DFT results

| Compound | Symmetry | System | measured | Functional | Result |
|---|---|---|---|---|---|
| LiNbO3-type MnTiO3 | - | - | ordered moment 3.9 μB (for Mn, 2 K, neutron diffraction) | HSEsol | computed lowest direct band-gap energy E_dir 3.085 eV; maximum spin magnetic moment on a single atom 4.507 μB |
| fluorite-type PtSn2 | - | -1.6% biaxial strain in the (001) plane | - | DFT-PBEsol | lowest q = 0 optical phonon frequency ν_opt (minus sign if imaginary) 133.8 cm-1 |
| GaP | R-3m | - | GaP (sphalerite, F-43m): hole mass 0.67 m_e | DFT (LDA) | harmonic mean of the directional hole effective masses 0.213 m_e |
| TaNbO5 | Pm | +1% uniaxial strain along [001] | - | DFT-PBEsol | unit cell dimension a 3.837 Å; lattice parameter b 3.854 Å; c 6.842 Å; crystal density 6.090 g/cm³; mean distance to the closest neighbouring atom 1.922 Å; minimum first-shell distance around O 1.870 Å |